DFT results

Q: What does HSE give for TaNbAu (space group P4/nmm, tetragonal)?
A: The volume per atom is 18 Å³ per atom.

Task: estimate the r²SCAN result for Nb2MoAl (space group P42/mmc).
Answer: volume per atom 17 Å³ per atom

Task: estimate the WC result for ordered Mg0.5Hg0.5S (space group R3m, rhombohedral) (pressurized to 4 GPa).
Answer: volume per atom 23 Å³ per atom

Q: What does HSE give for Mo2NbRu2Cu (space group P4mm, tetragonal)?
A: The volume per atom is 15 Å³ per atom.

Task: estimate the GGA-PBEsol result for ordered AgTa0.5Nb2.5O8 (space group P1, triclinic).
Answer: volume per atom 12 Å³ per atom

Task: estimate the r²SCAN result for PdCu (space group R-3m, rhombohedral).
Answer: volume per atom 13 Å³ per atom
In experiments on PdCu (Pm-3m), the volume is 13.34 Å³/atom (diffraction).

Q: What does GGA-PBEsol give for MoCr8 (space group I4/mmm, tetragonal)?
A: The volume per atom is 12 Å³ per atom.

Task: estimate the B1WC result for TlPS2Se2 (space group P1, triclinic).
Answer: volume per atom 26 Å³ per atom

Q: What does optB88-vdW give for face-centered cubic Pd?
A: The volume per atom is 15 Å³ per atom.
As measured, Pd (Fm-3m) has a volume of 14.71 Å³/atom (diffraction).

Task: estimate the r²SCAN result for LaCu2Ga2 (space group I4/mmm, tetragonal).
Answer: volume per atom 18 Å³ per atom

Task: estimate the r2SCANh result for ordered Ge0.5SiSn0.5PbC2 (space group P1, triclinic).
Answer: volume per atom 16 Å³ per atom

Task: estimate the MACE-MPA-0+D3(BJ) (machine-learned potential) result for shcherbinaite (V2O5) (-1.5% equibiaxial strain in (100)).
Answer: volume per atom 13 Å³ per atom
Experiment gives unstrained V2O5 (Pmmn) a volume of 12.91 Å³/atom (diffraction).

Task: estimate the B1WC result for GeTe2 (space group P3121, trigonal).
Answer: volume per atom 32 Å³ per atom

Q: What does DFT-LDA give for Ba6ZrSe5S3 (space group Fmm2, orthorhombic)?
A: The volume per atom is 33 Å³ per atom.

Q: What does r2SCAN+rVV10 give for Sn2HfSiO6 (space group R3, rhombohedral)?
A: The volume per atom is 15 Å³ per atom.

Q: What does GGA-PBEsol give for Au3BiSe4 (space group I-42m, tetragonal)?
A: The volume per atom is 27 Å³ per atom.

Task: estimate the HISS result for CoPtNi2 (space group F222, orthorhombic) (remark: doubtful: the cell isn't fully relaxed).
Answer: volume per atom 13 Å³ per atom

Task: estimate the TM result for HgTe (space group F-43m, cubic) (uniaxial strain ε = -1.5% along [110]).
Answer: volume per atom 35 Å³ per atom
As measured, unstrained HgTe (F-43m) has a volume of 34.01 Å³/atom (diffraction).

Q: What does GGA-PBEsol give for ordered InP0.8As0.2 (space group Imm2, orthorhombic)?
A: The volume per atom is 26 Å³ per atom.

Q: What does DFT-LDA give for W2Ti2CuAl3 (space group P4mm)?
A: The volume per atom is 15 Å³ per atom.

Task: estimate the SevenNet-l3i5 (machine-learned potential) result for Na2H2SSe (space group Pm, monoclinic) (remark: doubtful: it relaxed to a cell whose proportions differ from the given one's by over 8%).
Answer: volume per atom 19 Å³ per atom

Q: What does r2SCAN+D3(BJ) give for NbMoS3Se (space group P3m1, trigonal)?
A: The volume per atom is 19 Å³ per atom.

Q: What does HSE give for Au3Ga (space group Pm-3m, cubic)?
A: The volume per atom is 17 Å³ per atom.

Q: What does r²SCAN give for LaPdZnPb2 (space group I-4m2)?
A: The volume per atom is 25 Å³ per atom.